First-principles data

Crystal	Space group	Case	Theory	Remark	Result	measured
rhombohedral tetraaluminium tricarbide	-	uniaxial strain ε = +3% along [112̄0]	PBEsol	-	cell volume per atom 11.7 Å³/atom	unstrained Al4C3 (R-3m): volume 11.42 Å³/atom (diffraction)
TaHfVC₃	Imm2	-	PBEsol	-	lowest optical-branch frequency at the BZ center (negative for an imaginary mode) 147.6 cm⁻¹	-
WC (tungsten monocarbide)	Cmcm	-	PET-MAD-S 1.6 (machine-learned potential)	without LO-TO splitting	highest-frequency Γ mode without LO–TO splitting 575 cm⁻¹	-
Pt₂FeMg	P4/mmm	+1% equibiaxial strain in (001), other strain components zero	rVV10	-	calculated bandgap energy 0.00 eV	-
Au₂BaSiTe₃Se	Cm	-	PBEsol	-	mean distance between the gold site and the 4 closest atoms 2.757 Å	-
Sn₂Rh	I4/mcm	(001)-plane biaxial strain: -1%	HSE06	without LO-TO splitting	highest-frequency Γ mode without LO–TO splitting 235 cm⁻¹	-
Ga₄InMgO₈	F4̄3m	-	PBEsol	-	lowest optical-branch frequency at the BZ center (negative for an imaginary mode) 124.4 cm⁻¹	-
Ba₃Br₂Cl₄	Amm2	-	PBEsol	-	CBM effective mass 0.62 mₑ	-
SrC6	R-3m	-	PET-OMat-S (machine-learned potential)	-	elastic stiffness constant C44 58.48 GPa; ν_VRH 0.194	-
Hf₃Si₂	P4/mbm	(001)-plane biaxial strain: +1%	PET-OMat-S (machine-learned potential)	-	energy difference ΔE with respect to the unstrained lattice 3.157 meV atom⁻¹; mean in-plane stress σ∥ (positive = tensile) 2.748 GPa	-
Ga₂V₂Y	I4/mmm	at a pressure of 10 GPa	LDA	-	cell volume per atom 15.4 Å³/atom	-
TaWSe2Te2	P3m1	+1% biaxial strain in the (0001) plane, other dimensions held	LDA	-	electronic DOS in a window of about ±0.2 eV centered on the Fermi energy 0.513 states/eV per atom	-